First-principles data

Within r2SCAN+U, La3NiO8SrZn (Cm) is found to have an average volume per atom of 13.3 A^3/atom. C5H2NBrCl4 (P1) (spin-unpolarized) was studied in r2SCAN+D4, where its ρ equals 2.03 g/cc. Within r2SCAN+rVV10, P2S6Sn2 (C2/c) is found to have an average volume per atom of 25.1 A^3/atom. In experiments on P2S6Sn2 (P21/c), the volume is 22.66 Å³/atom (diffraction). Within r²SCAN, Tl3Bi2Mn2Cl13 (P1) (remark: the magnetic order is undecided) is found to have a largest atomic magnetic moment of 4.41 Bohr magnetons, a magnetisation μ0M of 0.00 T and a ferromagnetic stabilization energy relative to the lowest competing magnetic order of 0.0 meV per magnetic atom. Ta2NbI7 (I4/mmm) was studied in r2SCAN+rVV10, where its formation energy from the elements equals -0.54 eV/atom. Within GGA-PBE, BaKTe3U (C2/m) is found to have a ρ of 5.62 g/cc, an E_compound − E_competing phases of 27 meV/atom, a cohesive energy of 3.86 eV/atom and a D(EF) of 0.53 per eV per atom. Zn3FeSe4 (P-4m2) (transition: Néel) was studied in PBE force theorem, mean field, where its MFA Néel temperature from force-theorem Jij equals 565 K. Within r2SCAN+U, AsMnO4 (C2/c) is found to have a ρ of 4.54 g/cc and an E_compound − E_competing phases of 4 meV/atom. VMoCr2Ge (R3m) was studied in r²SCAN, where its average volume per atom equals 13.5 A^3/atom. Within r²SCAN, MnO2 (I4/m) is found to have a ρ of 4.32 g/cc, an E_compound − E_competing phases of 15 meV/atom and a cohesive energy of 4.96 eV/atom. Measurements on it find a density of 4.21 g/cm³ (α). Measurements on MnO2 (phase not stated) find a cohesive energy of 1299.1 kJ/mol (enthalpy of atomisation at 298 K). Within GGA-PBE, InPdY (Pnma) is found to have a formation energy from the elements of -0.80 eV/atom. Within r2SCAN+U, SrCoGe2O6 (C2/m) is found to have a calculated direct band gap of 3.03 eV. Within GGA-PBE, GdMg8 (P-3m1) is found to have an average volume per atom of 24.1 A^3/atom. Within GGA-PBEsol, AlFeNi2 (Fm-3m) is found to have a largest atomic magnetic moment of 2.68 Bohr magnetons, a magnetisation μ0M of 0.82 T, a spin polarization ratio at the Fermi energy (absolute value) of 56 % and a ferromagnetic stabilization energy relative to the lowest competing magnetic order of 46 meV per magnetic atom. Within GGA-PBE, Cs2Cu2Te4Zr (P42/mcm) is found to have an average volume per atom of 34.9 A^3/atom. IrZr2 (Fd-3m) was studied in r²SCAN, where its calculated band-gap energy equals 0.00 eV. When IrZr2 (I4/mcm) is measured, the band gap is 0 eV (a metal, no gap).